First-principles data

MACE-MPA-0 (machine-learned potential) run on PbHfO3 (R-3c) finished: volume = 14.2 Å³ per atom [observed: PbHfO3 (Pbam): volume = 13.97 Å³/atom (diffraction)]